Computed values

| Formula | Space group | System | Functional | Calculated band gap [eV] | measured |
|---|---|---|---|---|---|
| Ca3NiReSe7 | No. 107 | - | PBEsol | 0.00 | - |
| PbMgS2 | No. 140 | - | PBE0 | 0.88 | - |
| Ba2BiTaO6 | R-3 | - | HSE06@PBE | 3.69 | Ba2BiTaO6 (R-3): band gap = 3.2 eV (film, 40 nm, optical absorption) |
| CdHgZn3Te5 | Cm | +3% uniaxial strain along [001], other dimensions held | HSE06@PBE | 1.27 | - |